First-principles data

- MgAs$_{2}$O$_{6}$ (C2/m): DFT-LDA V/N 11.9 Å^3/atom
- LiGdSe$_{2}$ (lithium gadolinium selenide) (R$\bar{3}$m): PET-OMat-S+D3(BJ) (machine-learned potential) V/N 22.5 Å^3/atom
- Ta (Im-3m): PW91 V/N 18.3 Å^3/atom [experimental value: volume 18.06 Å³/atom (diffraction)]
- AlNbN2 (R-3m): PET-MAD-S 1.6 (machine-learned potential) V/N 9.5 Å^3/atom